Calculated properties

r²SCAN+rVV10 predicts that rhombohedral Mg₂BaLi₂Si₂ (R3̄m) has a volume of 22.3 Å^3/atom. In the lab, Mg2BaLi2Si2 (R-3m) shows a volume of 22.52 Å³/atom (293 K, diffraction).

r²SCAN+rVV10 gives ZnGa2Te4 (I-42m) a volume of 29.9 Å^3/atom.